Computed values

YZn2Ga2 (space group I4/mmm, #139) by r2SCAN → V/N 17.9 Å3/atom
BiNbO4 (space group Cmc21, #36), (001) biaxial strain, ε = +2% by PBEsol → V/N 14.1 Å3/atom [measured: unstrained BiNbO4 (P-1): volume = 13.55 Å³/atom (diffraction)]